C8H7CuIN3 (P-1): calculated and measured properties

Volume: calculated: r2SCAN+rVV10 11.11 Å³/atom | lab: 11.83 Å³/atom (298 K, diffraction)